Calculated properties

formula & space group & case & measured & functional & remark & highest phonon wavenumber at q = 0 (without LO–TO splitting) [1/cm] \\
\hline
orthorhombic ordered Sn0.4Si0.1Ge0.5 & Imm2 & - & - & MACE-MPA-0 (machine-learned potential) & without LO-TO splitting & 273 \\
Sc2ZnSi2 & P4/mbm & - & - & GGA-PBEsol & without LO-TO splitting & 455 \\
cubic Nb3 Pd1 & Pm-3n & - & - & LDA & without LO-TO splitting & 265 \\
zinc-blende indium antimonide & F-43m & - & highest zone-centre phonon = 180 cm⁻¹ (zinc blende, Raman spectroscopy) & GGA-PBEsol & without LO-TO splitting & 173 \\
orthorhombic ordered CdS0.25Se0.75 & Pmn21 & at 6 gigapascals & - & Hartree-Fock & without LO-TO splitting & 300 \\
hexagonal Cd1 K1 P1 & P-6m2 & - & - & PET-OMAD-S (machine-learned potential) & without LO-TO splitting & 275 \\
NbTi3Sb2P2 & P3m1 & +3% uniaxial strain along [0001] & - & PET-OMat-S (machine-learned potential) & without LO-TO splitting & 405 \\
cubic Co2 Ga1 Ta1 & Fm-3m & -2.4% (001) biaxial strain & - & PET-OMat-S (machine-learned potential) & without LO-TO splitting & 211 \\